Computed values

## TaRh (space group P4/mmm)
r²SCAN results
remark: without LO-TO splitting
highest zone-center phonon: 199 cm⁻¹

## SnPb3C2Ge2 (space group Pmm2), -0.8% equibiaxial strain in (001)
r²SCAN+SOC results
density of states within about 0.2 eV of the Fermi level: 0.237 states/eV per atom
energy relative to the unstrained cell: 0.901 meV/atom
mean in-plane stress, positive in tension: -0.773 GPa

## α-tungsten semicarbide (space group P-3m1)
DFT-LDA results
density of states within about 0.2 eV of the Fermi level: 0.475 states/eV per atom
mean Fermi velocity: 6.780 10⁵ m/s

## Ir2In2B (space group Immm)
r²SCAN+SOC results
remark: doubtful: it includes the strain energy of another functional's geometry
formation energy: -0.26 eV per atom

## rock-salt CaO (space group Fm-3m), +0.8% uniaxial strain along [110]
HSE06+BSE results
binding energy of the lowest direct exciton: 0.474 eV
energy of the lowest bright exciton: 5.174 eV
refractive index at 589 nm with excitons: 2.018
measured: unstrained CaO (lime, Fm-3m): refractive index = 1.838 (at 589 nm)

## BaPbC4N4S4 (space group C2)
DD-r²SCANH results
calculated smallest direct gap: 5.021 eV

## alpha-sodium metaaluminate
SevenNet-0 (machine-learned potential) results
formation energy: -2.58 eV per atom
measured: NaAlO2 (Pna21): formation enthalpy = -1137.3 kJ/mol, or -2.9468 eV/atom (298 K)

## ordered Zr0.5Ti0.5AgSi2 (space group P4mm)
PET-OMAD-S (machine-learned potential) results
elastic constant C44: 80.12 GPa
Poisson's ratio (Hill average): 0.274
longitudinal speed of sound in a polycrystal: 5.932 km/s
transverse speed of sound in a polycrystal: 3.309 km/s
elastic Debye temperature: 438.4 K

## Ga3BP4 (space group R3m)
WC results
electron effective mass: 0.25 electron masses

## SnSi3 (space group P3m1), -3% uniaxial strain along [0001]
GGA-PBEsol results
volume: 22.8 Å³ per atom

## L12 zirconium trialuminide (space group Pm-3m), at 6 GPa
r²SCAN results
volume: 16.2 Å³ per atom
measured: ZrAl3 (I4/mmm) at ambient pressure: volume = 17.34 Å³/atom (diffraction)

## MgAg6Al (space group P-6m2)
GGA-PBEsol results
bulk modulus: 108 GPa

## PbTa2O6 (space group P4/mmm)
GGA-PBEsol results
calculated band gap: 2.22 eV

## CuV2O6 (space group P-1)
PBEsol+SOC results
magnetic moment: 0.11 μB per atom

## Au5Sn (space group R32), uniaxially strained by -0.75% along [0001]
HSE results
lowest optical phonon at the zone centre (negative if imaginary): 40.25 cm⁻¹

## Ti5In (space group P-62m)
SevenNet-l3i5 (machine-learned potential) results
elastic constant C44: 18.21 GPa
Poisson's ratio (Hill average): 0.467
longitudinal speed of sound in a polycrystal: 4.652 km/s
transverse speed of sound in a polycrystal: 1.164 km/s
elastic Debye temperature: 150.5 K

## Ru2ZrN (space group Cmmm)
GGA-PBEsol results
volume: 13.7 Å³ per atom

## ZrTaSi (space group Imma)
r²SCAN results
density: 9.322 g/cm³
mean distance to the nearest neighbour: 2.808 Å
lattice constant a: 5.310 Å
lattice constant b: 5.377 Å
lattice constant c: 7.493 Å
mean distance from the Si site to its 6 nearest neighbours: 2.659 Å

## Rb2AgAlI6 (space group Fm-3m)
PBEsol+D3(BJ) results
bulk modulus: 28 GPa

## ScIn2N3 (space group Immm)
GGA-PBEsol results
lattice constant a: 3.255 Å
lattice constant b: 4.640 Å
lattice constant c: 9.650 Å
density: 7.215 g/cm³
mean distance to the nearest neighbour: 2.270 Å

## B2 RhMn, with the lattice vectors of RhGa
DFT-LDA results
magnetic moment: 2.00 μB per atom

## Cu2HgGeSTe2Se (space group Cm)
GGA-PBEsol results
volume: 24.4 Å³ per atom

## pentacopper silicide (Cu5Si) (space group R32)
PET-OMat-S (machine-learned potential) results
formation energy: -0.05 eV per atom

## Cs2MgPbTe4 (space group I-42m)
PBEsol+D3 results
remark: doubtful: the gap is so narrow that the bands may be crossed or inverted
calculated band gap: 0.03 eV